Computed values

formula & symmetry & case & method & remark & cell volume per atom [A^3/atom] & experimental value \\
\hline
Si3Ge5 & R3m & +1.5% biaxial strain in the (0001) plane & PBEsol & - & 22.2 & - \\
Ag & Fm-3m & -1.5% biaxial strain in the (111) plane & MACE-MPA-0 (machine-learned potential) & - & 17.7 & unstrained Ag (Fm-3m): volume 16.87 Å³/atom (diffraction) \\
Nb6HfC2N5 & Imm2, #44 & at 16 GPa & r2SCAN+D3(BJ) & - & 10.4 & - \\
Ba3As2Si2 & Immm, #71 & - & r2SCAN & - & 30.2 & - \\
BaSiCl6 & Fm-3m, #225 & - & r2SCAN & - & 36.3 & - \\
FeBa2O5 & I4mm, #107 & spins parallel & PBEsol & - & 15.8 & - \\
Zn3Mg5S8 & Pm, #6 & - & r2SCAN & - & 21.4 & - \\
Hg2Cu4SiGeS4Se4 & P1, #1 & -0.8% biaxial strain in the (010) plane & PET-MAD-S 1.6 (machine-learned potential) & - & 21.0 & - \\
GaCdTiMg & Pmmm, #47 & -1% biaxial strain in the (010) plane & LDA & - & 16.7 & - \\
Ni5Al4Ru & P3m1, #156 & - & PET-OMat-S (machine-learned potential) & - & 13.0 & - \\
IrLa4SeS2 & P2/m, #10 & -1.2% uniaxial strain along [001] & r2SCAN & - & 26.9 & - \\
Cd2Pd5Mg & I4/mmm, #139 & - & r2SCAN & - & 16.1 & - \\
ZnSbAs & P3m1, #156 & - & r2SCAN & - & 21.6 & - \\
corundum-type Ta2Mg4O9 & P-3c1, #165 & +1.5% biaxial strain in the (0001) plane & r2SCAN & - & 11.0 & unstrained Ta2Mg4O9 (P-3c1): volume 10.82 Å³/atom (diffraction) \\
TaFePb2O6 & P4/mmm, #123 & - & PBEsol & not the ground state & 12.5 & - \\
AgNiCo3Nb & Cm, #8 & Cm order with 42% unlike pairs & r2SCAN & doubtful & 12.8 & - \\